Computed values

PBEsol run on Al₂Ga₂N₃P in #35 finished: bulk modulus B = 150 GPa
AM05 run on Al₂BaO₄ in #5 finished: formation energy = -3.02 eV per atom; vs expt.: Al2BaO4 (P63): formation enthalpy -3.441 eV/atom (298 K, Kubaschewski's thermochemical tables)
MACE-MPA-0 (machine-learned potential) run on Ca2AuAs in R3m finished: bulk modulus B = 35 GPa
HSE06 run on ordered HgSi₀.₂₅Ge₀.₇₅Te in #156, (0001)-plane biaxial strain: -2.25% finished: computed E_gap = 0.00 eV
r2SCAN run on CdPbF6 in R-3 finished: V/N = 15.6 A^3/atom
TM run on Ti₃S₂O₄ in #12 finished: hole effective mass mh* harmonically averaged over directions = 0.580 m_e
PBEsol run on Nb₂LuYO₈ in #8 (remark: without LO-TO splitting) finished: ω_max(Γ) = 845 cm^-1
optB88-vdW run on TlLi₂AsI₆ in #148, uniaxially strained by +2% along [0001] finished: V/N = 38.2 A^3/atom
BLYP run on PbClBr in #129 finished: computed E_gap = 2.59 eV
HSE06 run on Mo₂W₃Nb₄ in #164 finished: computed E_gap = 0.00 eV
HSE06 run on AlIrCoTi in #47, lattice fixed to that of TiCoNiAl finished: net magnetic moment μ = 0.25 Bohr magnetons per atom
PBEsol run on LaSb₂O₄I in #123 finished: elastic stiffness constant C13 = 35.00 GPa, elastic stiffness constant C33 = 83.34 GPa, elastic stiffness constant C44 = 25.14 GPa, Poisson's ratio from the Hill-averaged bulk and shear moduli = 0.269, polycrystalline longitudinal sound velocity = 4.310 km/s, polycrystalline shear wave velocity = 2.421 km/s
r2SCAN run on B3 CaTe finished: V/N = 44.6 A^3/atom; vs expt.: CaTe (Fm-3m): volume 31.93 Å³/atom (diffraction)
WC run on Pd₄CdSc in #216, lattice fixed to that of ScCdNi₄ finished: density of states within about 0.2 eV of the Fermi energy = 0.311 states/eV per atom
PET-MAD-S 1.6 (machine-learned potential) run on Zn₅Cd₂Se₇ in #160 (remark: without LO-TO splitting) finished: ω_max(Γ) = 241 cm^-1
rev-vdW-DF2 run on Sn₄CGe₃ in #115 finished: density of states within about 0.2 eV of the Fermi energy = 0.160 states/eV per atom
M06-SX run on Zn₂Pd in #164 finished: computed E_gap = 0.00 eV
rVV10 run on Sn₄HfS₆Se₄ in #156, (0001) plane strained biaxially by +1.5%, remaining dimensions unchanged (remark: without LO-TO splitting) finished: ω_max(Γ) = 309 cm^-1
MACE-MPA-0 (machine-learned potential) run on CaPb2SnTe4 in P4/mmm, -1.2% biaxial strain in the (001) plane finished: V/N = 33.5 A^3/atom
optB86b-vdW run on Al4PAsSb2 in R3m, +2.4% shear strain between [1-100] and [11-20] finished: total energy per atom referenced to zero strain = 1.704 meV/atom, tangential stress = 0.884 GPa
r2SCAN run on NbZrAs in #139, (001)-plane biaxial strain: -0.8% finished: out-of-plane strain normal to (001) = 0.523 %
TASK run on cubic perovskite ZrBaS₃ finished: computed lowest direct band-gap energy E_dir = 1.654 eV; vs expt.: ZrBaS3 (Pnma): band gap 1.78 eV (powder, diffuse reflectance)
PBEsol run on ordered Mg₀.₅Zn₀.₅O in #187 finished: lowest q = 0 optical phonon frequency ν_opt (minus sign if imaginary) = 197.2 cm^-1, average lattice thermal conductivity at 300 K = 27.87 W m-1 K-1, lattice contribution to the thermal conductivity normal to the c axis at 300 K = 22.69 W m-1 K-1, c-axis lattice thermal conductivity at 300 K = 38.22 W m-1 K-1, average κL at 300 K (isotopically pure) = 28.92 W m-1 K-1
PBEsol run on AgCu8 in I4/mmm (remark: without LO-TO splitting) finished: ω_max(Γ) = 256 cm^-1